Formula  Symmetry  Case  Theory  Calculated smallest direct gap [eV]  observed
LiI  P63mc  -  HSE06@PBE  5.248  LiI (P63mc): optical gap = 6.12 eV (film, exciton spectrum)
ordered CsCl0.25Br0.75  Cmmm  -1.5% biaxial strain in (001), no Poisson relaxation  HSE06@PBE  5.591  -
Ag6 Cl8 Mg1  Fm-3m  +1.6% (110) biaxial strain  PBEsol  0.903  -
F6 In1 Sc1 Tl2  Fm-3m  -  r2SCAN  2.393  -
ordered MoSe0.5Te1.5  P3m1  uniaxially strained by -0.8% along [0001]  GW (G0W0 from PBEsol)  1.112  -
cadmium metastannate (CdSnO3)  R32  +3% biaxial strain in (11-20), no Poisson relaxation  PBE0@PBE  2.355  unstrained CdSnO3 (Pnma): band gap = 3.0 eV (powder)
Bi1 Br6 Cs2 Tl1  Fm-3m  -2.4% (001) biaxial strain  r²SCAN+D3(BJ)  1.746  -
ordered Si0.5Ge0.5O2  P21/c  -  HSE06@PBE  5.100  -
1T-SnSe2  P-3m1  -  HSE06  1.495  smallest direct gap = 1.62 eV (CdI2 type, single crystal, 300 K, forbidden direct transitions, optical absorption edge)
Mg2ZnO3  Immm  -  GLLB-SC  5.511  -
scandium mononitride (ScN)  Fm-3m  at the lattice parameters of InN  HSE06  2.189  unstrained ScN (rock-salt, Fm-3m): smallest direct gap = 2.1 eV
ordered CdSe0.5S0.25Te0.25  Pmm2  uniaxially strained by +1.5% along [100]  r2SCAN  0.894  -
zinc orthostannate (Zn2SnO4)  Pbam  -  HSE06@PBE  3.069  -
Cs2CaSnBr6  P4/mmm  -  PBE  1.343  -
cesium silver indium chloride double perovskite  Fm-3m  -  r2SCAN  1.604  -
tin carbide (SnC)  F-43m  at the lattice parameters of WC  PBEsol  1.874  -
SiO2  Fd-3m  -  GW (G0W0 from PBE)  8.397  SiO2 (P42/mnm): optical gap = 8.75 eV (single crystal, 290 K, optical absorption threshold)
Ge1 O8 Si2 Zr1  Pm  -  HSE06@PBE  3.548  -
AlN  F-43m  -  GW (G0W0 from PBE)  5.423  AlN (F-43m): smallest direct gap = 5.93 eV (film, spectroscopic ellipsometry)
S1 Se1 Sn1  -  sheet  HSE06  1.304  -
Ca1 O4 Sc1 Y1  I4mm  -  mBJ  4.890  -
Ge1 Hf1 O8 Si2  I-4m2  -  r2SCAN  2.243  -
Hf1 O4 Sn1  P21/c  -  PBE0@PBE  4.804  -
tetragonal strontium titanium oxide  I4/mcm  -  r2SCAN  2.353  band gap = 3.26 eV (perovskite, single crystal, 3 K, optical absorption)